According to DFT (PBEsol), SrLa2ZrO6 (R3) has a C13 of 66.77 GPa, a C33 of 116.8 GPa, a C44 of 45.53 GPa and a Poisson's ratio (Voigt–Reuss–Hill average) of 0.312.
According to DFT (PBEsol), rhombohedral LaSSeTl (#160) has a C13 of 29.42 GPa, a C33 of 57.10 GPa, a C44 of 24.35 GPa, a Poisson's ratio (Voigt–Reuss–Hill average) of 0.282, a longitudinal wave velocity of the polycrystalline aggregate of 3.297 km s⁻¹ and a transverse acoustic velocity vT in polycrystalline form of 1.816 km s⁻¹.
At the DFT (PBEsol) level, tetragonal Au3Ti2 (#129) shows a C13 of 132.5 GPa, a C33 of 273.0 GPa, a C44 of 87.47 GPa, a maximum site-projected spin moment of 0.235 μB and a Poisson's ratio (Voigt–Reuss–Hill average) of 0.347.
At the DFT (PBEsol) level, tetragonal Nb2Ru (#139) shows a C13 of 162.8 GPa, a C33 of 347.8 GPa, a C44 of 72.02 GPa, a Poisson's ratio (Voigt–Reuss–Hill average) of 0.380, a longitudinal wave velocity of the polycrystalline aggregate of 5.642 km s⁻¹ and a transverse acoustic velocity vT in polycrystalline form of 2.482 km s⁻¹.
At the DFT (PBEsol) level, Ni2CuAl (R-3m) shows a C13 of 98.09 GPa, a C33 of 347.1 GPa, a C44 of 67.58 GPa, a maximum site-projected spin moment of 0.290 μB and a Poisson's ratio (Voigt–Reuss–Hill average) of 0.316.
At the DFT (PBEsol) level, rhombohedral AsB4PSb2 (#160) shows a C13 of 40.99 GPa, a C33 of 303.7 GPa, a C44 of 94.83 GPa, a Poisson's ratio (Voigt–Reuss–Hill average) of 0.169, a calculated Vickers hardness (empirical relation) of 15.84 GPa and a longitudinal wave velocity of the polycrystalline aggregate of 6.997 km s⁻¹.
According to DFT (PBEsol), tetragonal AgInZr2 (#123) has a C13 of 97.60 GPa, a C33 of 156.2 GPa, a C44 of 77.09 GPa, a Poisson's ratio (Voigt–Reuss–Hill average) of 0.319, a longitudinal wave velocity of the polycrystalline aggregate of 4.550 km s⁻¹ and a transverse acoustic velocity vT in polycrystalline form of 2.347 km s⁻¹.
According to DFT (PBEsol), MgLa2Zn (P4/mmm) has a C13 of 36.17 GPa, a C33 of 49.68 GPa, a C44 of 38.71 GPa, a Poisson's ratio (Voigt–Reuss–Hill average) of 0.284, a longitudinal wave velocity of the polycrystalline aggregate of 3.591 km s⁻¹ and a transverse acoustic velocity vT in polycrystalline form of 1.972 km s⁻¹.
At the DFT (PBEsol) level, hexagonal Fe6Si6Y (#191) shows a C13 of 103.2 GPa, a C33 of 441.8 GPa, a C44 of 112.9 GPa, a maximum site-projected spin moment of 1.180 μB, a Poisson's ratio (Voigt–Reuss–Hill average) of 0.264 and a longitudinal wave velocity of the polycrystalline aggregate of 7.559 km s⁻¹.
At the DFT (PBEsol) level, rhombohedral Cd3HgS5Zn (#160) shows a C13 of 45.88 GPa, a C33 of 107.2 GPa, a C44 of 16.42 GPa, a Poisson's ratio (Voigt–Reuss–Hill average) of 0.365, a longitudinal wave velocity of the polycrystalline aggregate of 4.062 km s⁻¹ and a transverse acoustic velocity vT in polycrystalline form of 1.875 km s⁻¹.
According to rVV10, rhombohedral HgSe2Sn (#160) has a C13 of 11.50 GPa, a C33 of 38.33 GPa, a C44 of 5.99 GPa and a Poisson's ratio (Voigt–Reuss–Hill average) of 0.324.
Experimentally, NiSb2O6 (P42/mnm) has an ordered moment of 1.6 μB (for Ni, 1.5 K, neutron powder diffraction). According to DFT (PBEsol), NiSb2O6 (P42/mnm) has a C13 of 135.9 GPa, a C33 of 402.1 GPa, a C44 of 93.02 GPa, a maximum site-projected spin moment of 1.578 μB and a Poisson's ratio (Voigt–Reuss–Hill average) of 0.295.
According to DFT (PBEsol), tetragonal Co3NiPt4 (#139) has a C13 of 191.5 GPa, a C33 of 346.4 GPa, a C44 of 148.0 GPa, a maximum site-projected spin moment of 1.903 μB, a Poisson's ratio (Voigt–Reuss–Hill average) of 0.293 and a longitudinal wave velocity of the polycrystalline aggregate of 5.034 km s⁻¹.
According to DFT (PBEsol), trigonal BeMgTe3Zn (#156) has a C13 of 28.47 GPa, a C33 of 96.68 GPa, a C44 of 14.98 GPa, a Poisson's ratio (Voigt–Reuss–Hill average) of 0.313, a longitudinal wave velocity of the polycrystalline aggregate of 3.892 km s⁻¹ and a transverse acoustic velocity vT in polycrystalline form of 2.032 km s⁻¹.
According to DFT (PBEsol), Pt2Ni3Cu (P4/mmm) has a C13 of 196.0 GPa, a C33 of 256.9 GPa, a C44 of 139.6 GPa, a maximum site-projected spin moment of 0.700 μB, a Poisson's ratio (Voigt–Reuss–Hill average) of 0.319 and a longitudinal wave velocity of the polycrystalline aggregate of 4.986 km s⁻¹.
At the DFT (PBEsol) level, trigonal Sn2SrTe3 (#164) shows a C13 of 33.48 GPa, a C33 of 64.68 GPa, a C44 of 40.59 GPa, a Poisson's ratio (Voigt–Reuss–Hill average) of 0.254, a longitudinal wave velocity of the polycrystalline aggregate of 3.578 km s⁻¹ and a transverse acoustic velocity vT in polycrystalline form of 2.055 km s⁻¹.
According to DFT (PBEsol), hexagonal AuPSr (#187) has a C13 of 35.75 GPa, a C33 of 97.15 GPa, a C44 of 32.62 GPa, a Poisson's ratio (Voigt–Reuss–Hill average) of 0.280, a longitudinal wave velocity of the polycrystalline aggregate of 4.005 km s⁻¹ and a transverse acoustic velocity vT in polycrystalline form of 2.216 km s⁻¹.
At the DFT (PBEsol) level, Fe3GaAl2 (P4/mmm) shows a C13 of 152.8 GPa, a C33 of 274.5 GPa, a C44 of 150.7 GPa, a maximum site-projected spin moment of 0.776 μB, a Poisson's ratio (Voigt–Reuss–Hill average) of 0.270 and a longitudinal wave velocity of the polycrystalline aggregate of 6.890 km s⁻¹.
At the DFT (PBEsol) level, tetragonal AgAl2Ni (#123) shows a C13 of 118.7 GPa, a C33 of 141.8 GPa, a C44 of 76.88 GPa, a Poisson's ratio (Voigt–Reuss–Hill average) of 0.328, a longitudinal wave velocity of the polycrystalline aggregate of 5.535 km s⁻¹ and a transverse acoustic velocity vT in polycrystalline form of 2.800 km s⁻¹.
According to rVV10, RaGa2Br6 (R3) has a C13 of 7.06 GPa, a C33 of 20.80 GPa, a C44 of 5.14 GPa and a Poisson's ratio (Voigt–Reuss–Hill average) of 0.369.
According to DFT (PBEsol), tetragonal Ag2BeGeS4 (#82) has a C13 of 63.75 GPa, a C33 of 88.45 GPa, a C44 of 26.74 GPa and a Poisson's ratio (Voigt–Reuss–Hill average) of 0.357.
According to DFT (PBEsol), tetragonal Fe4Hf5Mn (#123) has a C13 of 97.86 GPa, a C33 of 357.1 GPa, a C44 of 65.11 GPa, a Poisson's ratio (Voigt–Reuss–Hill average) of 0.299, a longitudinal wave velocity of the polycrystalline aggregate of 4.781 km s⁻¹ and a transverse acoustic velocity vT in polycrystalline form of 2.559 km s⁻¹.
At the DFT (PBEsol) level, tetragonal Al3Co2 (#139) shows a C13 of 124.3 GPa, a C33 of 207.6 GPa, a C44 of 130.8 GPa, a maximum site-projected spin moment of 0.563 μB, a Poisson's ratio (Voigt–Reuss–Hill average) of 0.270 and a longitudinal wave velocity of the polycrystalline aggregate of 7.131 km s⁻¹.
At the DFT (r2SCAN) level, tetragonal Al2CoNi2Pt (#99) shows a C13 of 168.1 GPa, a C33 of 226.1 GPa, a C44 of 143.5 GPa, a maximum site-projected spin moment of 1.682 μB, a Poisson's ratio (Voigt–Reuss–Hill average) of 0.315 and a longitudinal wave velocity of the polycrystalline aggregate of 5.484 km s⁻¹.
At the DFT (PBEsol) level, MnCo8 (I4/mmm) shows a C13 of 155.3 GPa, a C33 of 263.5 GPa, a C44 of 143.8 GPa, a maximum site-projected spin moment of 2.707 μB, a Poisson's ratio (Voigt–Reuss–Hill average) of 0.281 and a longitudinal wave velocity of the polycrystalline aggregate of 5.942 km s⁻¹.
At the DFT (PBEsol) level, tetragonal CaLa2Zn (#99) shows a C13 of 18.36 GPa, a C33 of 43.60 GPa, a C44 of 25.37 GPa, a Poisson's ratio (Voigt–Reuss–Hill average) of 0.214, a longitudinal wave velocity of the polycrystalline aggregate of 3.248 km s⁻¹ and a transverse acoustic velocity vT in polycrystalline form of 1.960 km s⁻¹.
At the DFT (PBEsol) level, tetragonal As4Co3La2Rh (#115) shows a C13 of 109.2 GPa, a C33 of 234.9 GPa, a C44 of 87.39 GPa and a Poisson's ratio (Voigt–Reuss–Hill average) of 0.291.
At the DFT (PBEsol) level, tetragonal CoFe2Pd (#123) shows a C13 of 177.8 GPa, a C33 of 276.1 GPa, a C44 of 124.0 GPa, a maximum site-projected spin moment of 3.014 μB and a Poisson's ratio (Voigt–Reuss–Hill average) of 0.311.
According to DFT (PBEsol), rhombohedral Cu2Ni3Ru2 (#166) has a C13 of 129.8 GPa, a C33 of 386.3 GPa, a C44 of 85.14 GPa, a maximum site-projected spin moment of 0.674 μB, a Poisson's ratio (Voigt–Reuss–Hill average) of 0.319 and a longitudinal wave velocity of the polycrystalline aggregate of 5.859 km s⁻¹.
At the DFT (PBEsol) level, tetragonal CuHfTi (#107) shows a C13 of 109.4 GPa, a C33 of 178.1 GPa, a C44 of 79.11 GPa, a Poisson's ratio (Voigt–Reuss–Hill average) of 0.306, a longitudinal wave velocity of the polycrystalline aggregate of 4.662 km s⁻¹ and a transverse acoustic velocity vT in polycrystalline form of 2.465 km s⁻¹.
According to DFT (PBEsol), WRhPt (I4mm) has a C13 of 216.9 GPa, a C33 of 462.1 GPa, a C44 of 157.8 GPa, a Poisson's ratio (Voigt–Reuss–Hill average) of 0.294, a longitudinal wave velocity of the polycrystalline aggregate of 5.139 km s⁻¹ and a transverse acoustic velocity vT in polycrystalline form of 2.777 km s⁻¹.
At the DFT (PBEsol) level, tetragonal FrLiMgTe2 (#119) shows a C13 of 12.49 GPa, a C33 of 28.27 GPa, a C44 of 12.41 GPa, a Poisson's ratio (Voigt–Reuss–Hill average) of 0.236, a longitudinal wave velocity of the polycrystalline aggregate of 2.693 km s⁻¹ and a transverse acoustic velocity vT in polycrystalline form of 1.583 km s⁻¹.